Calculated properties

ordered Mg0.5Zn0.5SiO3 (space group #146) by PBEsol → me* 0.38 m_e
GeSb2Se2Te2 (space group #119), at 4 GPa by LDA → volume per atom 25.4 A^3/atom
HfSnSe4 (space group #74) by r2SCAN → volume per atom 26.8 A^3/atom
SrPbSiGeO6 (space group #47) by PBE+D3(BJ) → volume per atom 10.9 A^3/atom
PbSn (space group #166) by LDA (VWN) → calculated electronic band gap 0.00 eV
HfSiC2 (space group #160), +3.38% shear strain between [11-20] and [1-100] by LDA → lowest optical phonon frequency at Γ (imaginary shown as negative) 121.6 cm⁻¹
clinoenstatite-type magnesium metagermanate, +1.2% uniaxial strain along [001] by LDA → volume per atom 10.8 A^3/atom [lab value: unstrained MgGeO3 (C2/c): volume 10.88 Å³/atom (293 K, diffraction)]
ordered Ga0.125Al0.875As (space group #115), +2% biaxial strain in the (001) plane by PBE → calculated electronic band gap 1.20 eV